{"formula": "BaSr2Si3O9", "sg": "R3m", "xc": "hybrid DFT (HSE06)", "volume per atom [A^3/atom]": 11.1}
{"formula": "Al₃AsGa₃P₅", "sg": "No. 1", "xc": "DFT-PBEsol", "volume per atom [A^3/atom]": 20.7}
{"formula": "Ir₃Nb", "sg": "No. 194", "experiment": "Ir3Nb (Pm-3m): volume 14.75 Å³/atom (diffraction)", "xc": "PET-OMat-S (machine-learned potential)", "volume per atom [A^3/atom]": 15.2}
{"formula": "O₃SrZr", "sg": "No. 26", "experiment": "O3SrZr (Pnma): volume 13.79 Å³/atom (diffraction)", "xc": "DFT (LDA)", "volume per atom [A^3/atom]": 13.4}
{"formula": "Co₃MoSi₃Ti₂", "sg": "No. 38", "xc": "PET-OMat-S (machine-learned potential)", "volume per atom [A^3/atom]": 12.9}
{"formula": "AuInTe₂", "sg": "No. 121", "xc": "DFT-PBEsol", "volume per atom [A^3/atom]": 33.0}
{"formula": "Cu₃FeSc₄", "sg": "No. 47", "xc": "DFT (r2SCAN)", "volume per atom [A^3/atom]": 16.5}
{"formula": "AgAlO₈SSe", "sg": "No. 8", "xc": "hybrid DFT (HSE06)", "volume per atom [A^3/atom]": 13.4}
{"formula": "MgCu2SiSTe3", "sg": "Cm", "xc": "PBE0", "volume per atom [A^3/atom]": 25.4}
{"formula": "AlO₃Sn", "sg": "No. 162", "xc": "DFT-PBEsol", "volume per atom [A^3/atom]": 13.8}
{"formula": "Mg3HgSe4", "sg": "P-43m", "xc": "PBE0", "volume per atom [A^3/atom]": 27.0}
{"formula": "As₃Ca₂Cu₄Si", "sg": "No. 115", "xc": "BEEF-vdW", "volume per atom [A^3/atom]": 17.9}
{"formula": "GdOs₂Si₂", "sg": "No. 139", "xc": "PET-OMat-S (machine-learned potential)", "volume per atom [A^3/atom]": 17.1}
{"formula": "ordered LiMg₀.₂₅Zn₀.₂₅Cd₀.₅As", "sg": "No. 121", "xc": "BEEF-vdW", "volume per atom [A^3/atom]": 20.3}
{"formula": "AlCuHg₂Te₄", "sg": "No. 31", "xc": "PET-OMat-S (machine-learned potential)", "volume per atom [A^3/atom]": 32.1}
{"formula": "Cl₂HLa", "sg": "No. 63", "xc": "r²SCAN+D3(BJ)", "volume per atom [A^3/atom]": 22.7}